Simulation summary

With PET-OMAD-S (machine-learned potential), we obtain for 2H ε-GaSe (remark: doubtful: it includes the strain energy of another functional's geometry) an enthalpy of formation of -0.6 eV per atom. In the lab, GaSe (P-6m2) shows a formation enthalpy of -159 kJ/mol (298 K).

With GGA-PBEsol, we obtain for Mg2TiSiO6 in R3 a V/N of 9 Å³ per atom.